{"compound": "K5AgO2S", "space_group": "P4/mmm, no. 123", "method": "r2SCAN+rVV10", "formation energy [eV/atom]": -1.15}
{"compound": "kyanite (Al2SiO5)", "space_group": "P-1", "method": "r2SCAN+rVV10", "bulk modulus [GPa]": 195, "lab value": "bulk modulus = 184 GPa (kyanite, 300 K)"}
{"compound": "BiGaS3", "space_group": "P-3m1, no. 164", "method": "r2SCAN+rVV10", "shear modulus [GPa]": 18, "Young's modulus [GPa]": 47}
{"compound": "OsInGaAl", "space_group": "Pmn21, no. 31", "system": "(101) face", "method": "r2SCAN+rVV10", "remark": "may be polar", "surface energy [J/m2]": 1.73}
{"compound": "ordered Mg0.5Zn0.5Se", "space_group": "P-4m2, no. 115", "system": "(112) face", "method": "r2SCAN", "surface energy [J/m2]": 0.47}
{"compound": "β-MoB", "space_group": "Cmcm, no. 63", "method": "r2SCAN", "formation energy [eV/atom]": -0.52, "lab value": "MoB (phase not stated): formation enthalpy = -21 kcal/mol, or -0.455 eV/atom (298 K)"}
{"compound": "Cs2TiTe3", "space_group": "Cmcm, no. 63", "method": "HSE06", "theoretical least direct gap [eV]": 1.16, "theoretical band gap with spin-orbit coupling [eV]": 1.11}
{"compound": "LiCuO2", "space_group": "R-3m, no. 166", "method": "r2SCAN", "largest atomic moment [μB]": 1.01, "magnetisation [T]": 0.00, "lead of parallel spins over the best other order [meV per magnetic atom]": -12}
{"compound": "NaTa2N3", "space_group": "P-3m1, no. 164", "system": "(0001) face, slab: large", "method": "RPBE", "adsorption energy of O by RPBE [eV]": -2.19}
{"compound": "RbNi2P4", "space_group": "I4/mmm, no. 139", "system": "(110) face, treated as non-magnetic", "method": "PBEsol", "surface energy [J/m2]": 0.59}
{"compound": "ordered Ga0.5Al1.5O3", "space_group": "Cm, no. 8", "method": "HSE06", "theoretical band gap [eV]": 5.73, "lab value": "Ga0.5Al1.5O3 (alloy, R-3c): band gap = 7.88 eV (film, XPS energy-loss onset)"}
{"compound": "Ti2BN", "space_group": "Pmma, no. 51", "system": "(100) face", "method": "r2SCAN", "surface energy [J/m2]": 2.99}
{"compound": "Y4Th2Zr3O14Cl2F2", "space_group": "P-3m1, no. 164", "method": "r2SCAN+rVV10", "theoretical least direct gap [eV]": 2.37}
{"compound": "ZnS", "space_group": "R3m, no. 160", "method": "G0W0 with spin-orbit coupling", "theoretical band gap [eV]": 3.72, "lab value": "ZnS (β (cubic)): band gap = 3.6 eV (direct)"}
{"compound": "Sc6Ge7Br14Cl18", "space_group": "P3, no. 143", "method": "r2SCAN+rVV10", "net magnetic moment [μB/atom]": 0.00}
{"compound": "Cs2Ni3Se4", "space_group": "Ibam, no. 72", "method": "r2SCAN", "formation energy [eV/atom]": -0.70}
{"compound": "NiW5Mo2S14", "space_group": "P1, no. 1", "method": "r2SCAN+rVV10", "shear modulus [GPa]": 49, "Young's modulus [GPa]": 123}
{"compound": "SrCaSiO4", "space_group": "P21/c, no. 14", "system": "(001) face", "method": "r2SCAN+rVV10", "remark": "about 1.5 eV more on a face of like energy", "semilocal ionisation energy [eV]": 4.94, "semilocal electron affinity [eV]": -0.55}
{"compound": "Ba19Se21", "space_group": "P-1, no. 2", "system": "(-213) face", "method": "the study of adsorption in HSE06+D4 (starting from r2SCAN+rVV10's structures)", "adsorption energy of H by HSE06+D4 [eV]": 0.48}
{"compound": "NbIr", "space_group": "P4/mmm, no. 123", "system": "(201) face", "method": "PBEsol", "work function [eV]": 4.46}
{"compound": "Ba2La2Cu5Au", "space_group": "P-3m1, no. 164", "system": "compare: mixture", "method": "RPBE against the same mixture relaxed again", "energy in RPBE above the mixture of its competing phases [meV per atom]": 34}
{"compound": "NiAg4Au11", "space_group": "I4/mmm, no. 139", "method": "r2SCAN", "shear modulus [GPa]": 26, "Young's modulus [GPa]": 73}
{"compound": "AgAsSe2", "space_group": "P-1", "method": "r2SCAN+rVV10", "density [g/cm³]": 5.73, "energy above competing phases [meV/atom]": 32, "cohesive energy [eV/atom]": 3.02}
{"compound": "ordered SnSe0.5S0.5", "space_group": "Pmc21, no. 26", "method": "HSE06", "theoretical least direct gap [eV]": 1.20, "theoretical band gap with spin-orbit coupling [eV]": 0.84}
{"compound": "ordered Mg0.5Hg0.5S", "space_group": "R-3m, no. 166", "method": "r2SCAN", "net magnetic moment [μB/atom]": 0.00}
{"compound": "CaMg7Ni2O10", "space_group": "C2/m, no. 12", "method": "r2SCAN", "volume [Å³/atom]": 9.7}
{"compound": "GdBi7In8S24", "space_group": "Cm, no. 8", "method": "HSEsol", "largest atomic moment [μB]": 6.98, "magnetisation [T]": 0.08}
{"compound": "AgAuAl2O4", "space_group": "P-6m2, no. 187", "method": "HSE06", "theoretical least direct gap [eV]": 2.71, "theoretical band gap with spin-orbit coupling [eV]": 1.37}
{"compound": "In8W7Se15S7", "space_group": "P3, no. 143", "method": "HSE06", "theoretical band gap [eV]": 0.88}
{"compound": "fresnoite-type Rb2V3O8", "system": "ion: Cu, by: interstitial, directions: 1", "method": "r2SCAN+U (on a learned potential's structures, which DFT didn't relax again where its forces were small, with any size correction from that potential's own relaxations)", "remark": "here with no correction for the supercell's size", "migration barrier for interstitial Cu along the easiest path [eV]": 0.81}
{"compound": "K2MgTiS4", "space_group": "Fddd, no. 70", "method": "r2SCAN+rVV10", "theoretical band gap [eV]": 2.46}
{"compound": "HfSi2P4", "space_group": "R-3m, no. 166", "system": "(0001) face", "method": "r2SCAN", "surface energy [J/m2]": 0.04}